Simulation summary

At the HSEsol level, La$_{6}$In$_{2}$BCl (Fm$\bar{3}$m) shows an E$_{form}$ of -0.6 eV per atom.

According to r2SCAN+U, MnGeBO$_{5}$ (P$\bar{1}$) has a maximum atomic magnetic moment μ$_{max}$ of 3.28 Bohr magnetons, a saturation magnetic polarisation J$_{s}$ of 0.00 T and an energy advantage of parallel spin alignment over the best alternative arrangement of -16 meV per magnetic atom.

At the r2SCAN level, V$_{2}$P (Pnma) shows a B$_{0}$ of 219 GPa.

At the r2SCANh level, LaSc(BH$_{4}$)$_{6}$ (Fm$\bar{3}$) shows an average volume per atom of 10 A^3/atom.

At the r2SCAN+DMFT at 600 K with a fixed double counting level, Li$_{2}$Pd$_{5}$Te (I4/mmm) shows a share of the density of states projected onto magnetic ions at the poorer gap edge in dynamical mean-field theory (0 if there is no gap or a wide band sets it) of 0.00 %.

At the r2SCAN+U level, SrCu$_{3}$O$_{4}$ (P4/mmm) shows an E$_{form}$ of -1.4 eV per atom.

According to r2SCAN+rVV10, PbSnSe3 (Pnma) has a B$_{0}$ of 53 GPa.

According to r2SCAN, V$_{2}$O$_{5}$ (Imm2) has a calculated E$_{gap}$ of 1.4 eV. Experimentally, V2O5 (orthorhombic layered (Pmmn)) has an optical gap of 2.3 eV (single crystal, 300 K, transmission EELS).

According to r2SCAN+U, Cu$_{20}$Fe$_{2}$O$_{13}$ (C2) has an average volume per atom of 13 A^3/atom.

At the r2SCAN level, SrRu$_{2}$O$_{4}$ (Cmmm) shows a mass per unit volume of 5.72 g cm⁻³ and a cohesive energy E$_{c}$ of 5.32 eV per atom.

According to HSE06, TlAgZn$_{2}$O$_{4}$ (R$\bar{3}$m) has a calculated E$_{gap}$ of 1.3 eV.

At the r2SCAN level, Li$_{2}$CdSn (Fm$\bar{3}$m) shows a mass per unit volume of 5.45 g cm⁻³, an energy above the lowest-energy combination of other phases of 41 meV atom⁻¹ and a DOS at the Fermi level of 0.32 per eV per atom.